When rhombohedral MgPb₃SnTe₅ (space group #160) is calculated with DFT-HSE06, the volume is 32.4 Å³/atom.

We ran r²SCAN+D3(BJ)+SOC on rhombohedral Bi₃SbSe₆ (space group #160) and found that its volume is 28.3 Å³/atom.

When rhombohedral YNiAgZn (space group #160) is calculated with DFT-PBEsol, the volume is 17.8 Å³/atom.

We ran DFT-HSE06 on monoclinic Ca₂PbWO₆ (space group #12) and found that its volume is 14.3 Å³/atom.

We ran DFT-r2SCAN on tetragonal MgBeSi₂As₄ (space group #82) and found that its volume is 21.2 Å³/atom.

Measurements on LuAsO4 (I41/amd) find a volume of 12.53 Å³/atom (diffraction). We ran PET-OMat-S+D3(BJ) (machine-learned potential) on scheelite-type lutetium orthoarsenate and found that its volume is 11.2 Å³/atom.

As measured, BaGa4 (I4/mmm) has a volume of 22.48 Å³/atom (diffraction). When tetragonal BaGa₄ (space group #139) is calculated with MS-B86bl, the volume is 22.8 Å³/atom.

When cubic HfAuSn (space group #216) is calculated with SCAN, the volume is 21.8 Å³/atom.

Experiment gives unstrained BeO (P63mc) a volume of 6.90 Å³/atom (diffraction). We ran DFT (LDA) on wurtzite beryllium monoxide (+0.75% isotropic strain within the (112̄0) plane) and found that its volume is 6.8 Å³/atom.

We ran PET-OMAD-S (machine-learned potential) on tetragonal Hf₂Si₂SeS (space group #99) and found that its volume is 16.9 Å³/atom.

As measured, Ag (Fm-3m) has a volume of 16.87 Å³/atom (diffraction). When face-centered cubic metallic silver is calculated with EAM (force field), the volume is 17.1 Å³/atom.

We ran DFT-r2SCAN on tetragonal LiAgGa₂S₄ (space group #82) and found that its volume is 20.8 Å³/atom.

When rhombohedral In₅As₄Sb (space group #160) (under 0.5 GPa pressure) is calculated with DFT-HSE06, the volume is 29.5 Å³/atom.

When NiLi (space group Pm-3m) is calculated with DFT (LDA), the volume is 10.1 Å³/atom.

When cubic BaSrLuAsO₆ (space group #216) is calculated with DFT-HSE06, the volume is 13.1 Å³/atom.

When FeCuN (space group P4/nmm) is calculated with SevenNet-l3i5 (machine-learned potential), the volume is 10.1 Å³/atom.